* M'-type YTaO₄, N dopant on an O site (4-fold site), 6.25% N doping: PBE cell parameter a 5.115 Å, length of lattice vector b 5.532 Å, unit-cell parameter c 5.397 Å, avg. dopant–NN distance 2.006 Å, change in cell volume per atom 0.492 %
* BiTeCl in No. 186, biaxially strained by +4.5% in the ordered crystal's own (0001) plane: PBE+D3(BJ) cell parameter a 4.435 Å, unit-cell parameter c 11.64 Å; vs experiment: BiTeCl (hexagonal layered low-pressure phase, P63mc): a = 4.245, c = 12.399 Å (single crystal, single-crystal XRD)
* Mg2TiGeO6 in R3: PBE cell parameter a 5.065 Å, unit-cell parameter c 13.94 Å
* AlGaCl6, Hg substituting for Ga in a sheet, 1 in 4: PBEsol cell parameter a 6.059 Å, out-of-plane distance between the outermost atoms 2.821 Å, mean distance between the dopant and its 6 nearest neighbours 2.585 Å, areal strain based on area per atom 2.553 %
* HfTi3Si4 in Pm, Zr substituting for Hf, 1 in 4: PBE cell parameter a 5.085 Å, length of lattice vector b 3.679 Å, unit-cell parameter c 6.652 Å, mean distance between the dopant and its 7 nearest neighbours 2.714 Å, change in cell volume per atom 0.252 %
* Ta3TiC4 in Pm-3m: PBE cell parameter a 4.447 Å
* RuNi in No. 12: LDA cell parameter a 8.488 Å, length of lattice vector b 2.574 Å, unit-cell parameter c 4.350 Å, density 11.36 g/cm3, average nearest-neighbor distance 2.501 Å, conventional unit cell angle β 100.5 degrees
* brookite TiO₂: PBE cell parameter a 5.168 Å, length of lattice vector b 9.260 Å, unit-cell parameter c 5.505 Å, density 4.027 g/cm3, average nearest-neighbor distance 1.883 Å, shortest interatomic distance 1.860 Å; vs experiment: a = 9.19 Å (oP24, on the paper's own axes), density = 4.17 g/cm³ (brookite, given as relative density)
* ZrHfO₄ in No. 11: PBEsol cell parameter a 5.783 Å, length of lattice vector b 3.445 Å, unit-cell parameter c 7.355 Å, density 8.036 g/cm3, average nearest-neighbor distance 2.063 Å, conventional unit cell angle β 109.7 degrees
* TiTaGe₂Si₂ in No. 22: r2SCAN cell parameter a 4.900 Å, length of lattice vector b 8.505 Å, unit-cell parameter c 8.680 Å, density 7.899 g/cm3, average nearest-neighbor distance 2.573 Å, average distance from Ta to its 10 nearest neighbors 2.749 Å
* GeSiCSn in No. 160, In dopant on a Si site, 1 out of 7: PBEsol cell parameter a 3.733 Å, unit-cell parameter c 18.67 Å, avg. dopant–NN distance 2.185 Å, change in cell volume per atom 1.815 %
* SnSiO₄ in No. 113, Ti dopant on a Sn site, 1 out of 4: PBEsol cell parameter a 4.451 Å, unit-cell parameter c 5.879 Å, mean distance between the dopant and its 6 nearest neighbours 1.963 Å, change in cell volume per atom -2.017 %
* hcp Cu in P63/mmc: r2SCAN cell parameter a 2.534 Å, unit-cell parameter c 4.135 Å, density 9.182 g/cm3, average nearest-neighbor distance 2.532 Å, shortest interatomic distance 2.532 Å; vs experiment: Cu (fcc, Fm-3m): density = 8.9 g/cm³ (298 K)
* InAl₃N₄ in No. 8: PBEsol cell parameter a 11.78 Å, length of lattice vector b 3.206 Å, unit-cell parameter c 5.574 Å, density 4.493 g/cm3, average nearest-neighbor distance 1.920 Å, conventional unit cell angle β 117.8 degrees
* IrRh₂Sn in No. 139: PBEsol cell parameter a 3.963 Å, unit-cell parameter c 7.641 Å, density 14.30 g/cm3, average nearest-neighbor distance 2.752 Å, shortest interatomic distance 2.752 Å
* GaAl5As6 in Cm, Pb substituting for Al (site 4 of 5), 10% Pb: r2SCAN cell parameter a 15.03 Å, length of lattice vector b 4.053 Å, unit-cell parameter c 9.669 Å, mean distance between the dopant and its 4 nearest neighbours 2.755 Å, change in cell volume per atom 3.303 %